DFT results

Formula  Space group  Case  Functional  Remark  Result  experiment
2H-SnS2  P-3m1  sheet, 1 layer  LDA  -  electron affinity 5.52 eV  SnS2 (P-3m1): electron affinity = 4.24 eV
rhombohedral ScCdInO$_{4}$ (scandium cadmium indium oxide)  R3m, no. 160  (11$\bar{2}$0) surface plane, 5.1 Å thick film  LDA  -  surface energy 1.31 J/m2  -
rhombohedral Ga$_{4}$AlAs$_{5}$ (gallium aluminum arsenide)  R3m, no. 160  neutral arsenic-site vacancy (VAs) (site 4 of 5), cell size N$_{atoms}$ = 40  PBE+D3(BJ)  -  largest spin moment on one atom 0.174 μB  -
trigonal GeSi$_{2}$  P3m1, no. 156  phosphorus dopant on a silicon site (PSi) (site 7 of 8), 12.5% P-doped  PBE0  doubtful: the step to a band edge, which was taken from another method's bands, may not hold here  theoretical gap between filled and empty levels 0.000 eV  -
tetragonal intermetallic Ni$_{3}$Fe  I4/mmm, no. 139  -  PBEsol  -  volume 10.6 Å³/atom  Ni3Fe (Pm-3m): volume = 11.14 Å³/atom (diffraction)
rhombohedral Na$_{2}$H$_{6}$SnO$_{6}$  R$\bar{3}$, no. 148  freestanding sheet, number of layers: 2  vdW-DF-C09  -  electron affinity 2.23 eV  -
triclinic PbSn$_{3}$Ge$_{4}$Si$_{4}$  P1, no. 1  -  PET-MAD-S 1.6 (machine-learned potential)  -  bulk modulus 58 GPa  -
trigonal MoSSe  P$\bar{3}$m1, no. 164  freestanding sheet, 1-layer slab  r²SCAN+D3(BJ)  -  mean distance to the nearest neighbour 2.447 Å; height between the outermost atoms 3.215 Å; lattice constant a 3.237 Å  -
(001)-oriented cubic magnesium difluoride surface  Pa$\bar{3}$, no. 205  4.9 Å thick film  r2SCAN  -  ionization energy 8.73 eV  -
TaMoS4  -  neutral Ta vacancy in a sheet, 36-atom cell  PBEsol  -  density of states within about 0.4 eV of the Fermi level 0.546 states/eV per atom  -
LiGe2N3  Cmc21  -  LDA  doubtful: it includes the strain energy of another functional's geometry  energy of formation -0.72 eV/atom  -
(001)-oriented cubic dititanium carbide surface  -  8.6 Å thick film  PBE  -  density of states within about 0.2 eV of the Fermi level 0.612 states/eV per atom  -
3C-carborundum  -  -  PBE  -  highest zone-centre vibration of the computed cell 804.8 cm⁻¹  -
MnIn2O4  I41/amd  -  r²SCAN+rVV10  -  largest spin moment on one atom 4.080 μB  -
monoclinic Bi$_{3}$SbS$_{2}$Te$_{2}$Se$_{2}$  Cm, no. 8  -  r²SCAN+D3(BJ)  -  energy of formation -0.36 eV/atom  -
tetragonal intermetallic BaIn$_{4}$  I4/mmm, no. 139  neutral barium-site vacancy (VBa), cell size N$_{atoms}$ = 25  PBE+D3  -  density of states within about 0.4 eV of the Fermi level 0.323 states/eV per atom  -
tetragonal Zr$_{2}$HfSiO$_{8}$  I$\bar{4}$, no. 82  neutral interstitial oxygen ($\mathrm{O_{i}}$), cell size N$_{atoms}$ = 24  HSE06@PBE  -  theoretical widest gap near the Fermi level 6.103 eV; theoretical gap between filled and empty levels 6.103 eV  -
(001)-oriented orthorhombic intermetallic AlW$_{2}$ surface  Fmmm, no. 69  13.1 Å thick film  BLYP  -  density of states within about 0.2 eV of the Fermi level 0.843 states/eV per atom  -
YSc4GaN6  P2/m  -  PBE  doubtful: it includes the strain energy of another functional's geometry  energy of formation -1.49 eV/atom  -
monoclinic AuLi$_{3}$H$_{4}$O$_{4}$  Cm, no. 8  freestanding sheet, number of layers: 2  PBE+D3(BJ)  doubtful  ionization energy 3.93 eV  -
rock-salt AgCl  Fm-3m  (001) surface, 11.2 Å film  PBE  -  mean distance to the nearest neighbour 2.780 Å; distance between the film's outermost nuclei 8.584 Å; shortest distance between two atoms 2.755 Å  -
(11$\bar{2}$0)-oriented wurtzite cadmium(II) telluride surface  -  11.7 Å thick film  PBE  -  mean distance to the nearest neighbour 2.820 Å; distance between the film's outermost nuclei 9.706 Å; shortest distance between two atoms 2.781 Å  -
rhombohedral Zn$_{2}$SeTe  R3m, no. 160  neutral tellurium antisite on the selenium site (TeSe), 28-site supercell, all Δμ = 0 relative to the elemental phases  PBE  -  defect formation energy 0.52 eV  -
(001)-oriented monoclinic TiGe$_{2}$O$_{6}$ surface  C2, no. 5  17.3 Å thick film  LDA  -  surface energy 0.89 J/m2  -
trigonal cadmium tin diphosphide  P3m1, no. 156  -  PBEsol  -  volume 25.2 Å³/atom  -
(11$\bar{2}$0)-oriented trigonal HgCdSeTe surface  P3m1, no. 156  4.6 Å thick film  r2SCAN  -  electron affinity 3.67 eV  -
PdTa2S4Se2  -  As substituting for Se (10-fold site) in a sheet, 16.7% As  PBEsol  -  density of states within about 0.4 eV of the Fermi level 0.265 states/eV per atom  -
In2GaP3  I-4m2  (100) surface, 6.1 Å film  PBEsol+D3(BJ)  -  electron affinity 4.71 eV  -
tetragonal K$_{2}$NiO$_{2}$ (potassium nickel oxide)  I4/mmm, no. 139  hydrogen dopant on an oxygen site (HO), (001)-oriented, in-plane biaxial strain of -1%, 1 of 10 sites doped  PBEsol  -  lattice constant a 3.879 Å; lattice constant c 12.65 Å; mean distance from the doped site to its nearest neighbour 1.578 Å; change in volume per atom -0.370 %  -
cubic Ca$_{3}$PCl$_{3}$  -  sulfur dopant on a phosphorus site (SP), substituted fraction x = 1/4  PBE+D3(BJ)  -  theoretical widest gap near the Fermi level 2.029 eV; theoretical gap between filled and empty levels 0.000 eV  -
cubic AgCdSb (silver cadmium antimonide)  F$\bar{4}$3m, no. 216  (110) surface plane, 11.6 Å thick film  PBEsol  -  density of states within about 0.2 eV of the Fermi level 0.371 states/eV per atom  -
monoclinic Mg$_{3}$Al$_{3}$InSc$_{2}$O$_{12}$  Cm, no. 8  -  r2SCAN  -  volume 10.9 Å³/atom  -